| Compound | Space group | System | Method | Volume [Å³/atom] | experimental value |
|---|---|---|---|---|---|
| Cu3Ag3Au2 | P4mm | - | GGA-PBEsol | 14.8 | - |
| rorisite (CaFCl) | - | +3.6% isotropic strain within the (100) plane | PET-MAD-S 1.6 (machine-learned potential) | 18.0 | unstrained CaFCl (P4/nmm): volume 17.23 Å³/atom (diffraction) |
| MoZrSiGe | Pmmm | - | GGA-PBE | 16.9 | - |
| WMoS2Se2 | P3m1 | +2.4% biaxial strain in the (0001) plane | PBE+D3(BJ) | 19.3 | - |
| Al8MoTi3 | Amm2 | uniaxially strained by -1.5% along [100] | MACE-MPA-0 (machine-learned potential) | 15.5 | - |
| TiFe2PbO6 | R3 | -0.5% isotropic strain within the (0001) plane | GGA-PBEsol | 11.2 | - |
| GeSiN2O | Cm | - | r²SCAN | 12.9 | - |
| Sn4S7Se | Cm | -1.5% biaxial strain in the (100) plane | SevenNet-l3i5+D3(BJ) (machine-learned potential) | 22.7 | - |
| MoTiW2Se8 | Pmm2 | pressure: 0.5 GPa | PBE+D3(BJ) | 19.8 | - |
| β-beryllia | - | -1% isotropic strain within the (001) plane | PET-OMat-S (machine-learned potential) | 7.2 | unstrained BeO (P42/mnm): volume 6.97 Å³/atom (diffraction) |
| α-tin(II) selenide | Pnma | - | rev-vdW-DF2 | 27.4 | SnSe (Fm-3m): volume 27.27 Å³/atom (diffraction) |
| c-silicon | - | - | GGA-PBE | 20.4 | volume 20.02 Å³/atom (298 K, diffraction) |
| rock-salt yttrium antimonide | Fm-3m | pressure: 4.5 GPa | GGA-PBEsol | 26.9 | YSb (Fm-3m) at ambient pressure: volume 29.28 Å³/atom (diffraction) |
| NbHf5C3N3 | P3m1 | -0.5% isotropic strain within the (0001) plane | CHGNet 0.3.0 (machine-learned potential) | 11.9 | - |
| ordered Cd0.25Zn0.75O | Cm | - | PW91 | 13.4 | - |
| SrBaHf2O6 | P4/mmm | - | SevenNet-0+D3(BJ) (machine-learned potential) | 14.3 | - |
| RhGdBa3O6 | R-3c | - | PBE+U | 16.6 | - |
| 4H-silicon carbide | - | -1.2% isotropic strain within the (0001) plane | PET-OMat-S (machine-learned potential) | 10.3 | unstrained SiC (R3m): volume 10.33 Å³/atom (diffraction) |
| GaN5O14 | I-4 | pressure: 3 GPa | PET-OMat-S+D3(BJ) (machine-learned potential) | 11.2 | GaN5O14 (C2) at ambient pressure: volume 12.78 Å³/atom (173 K, diffraction) |
| hcp magnesium metal | - | pressure: 3 GPa | MEAM (force field) | 21.6 | Mg (P63/mmc) at ambient pressure: volume 23.24 Å³/atom (diffraction) |
| LiNbO3-type zinc metastannate | - | - | GGA-PBEsol | 11.3 | - |
| ZrHfSr2O6 | Pmm2 | - | SevenNet-0 (machine-learned potential) | 14.6 | - |
| AlGaAsSb | P3m1 | uniaxially strained by -1% along [1-100] | GGA-PBE | 26.6 | - |
| HfTiPb2O6 | Amm2 | pressure: 1.5 GPa | MACE-MPA-0+D3(BJ) (machine-learned potential) | 13.4 | - |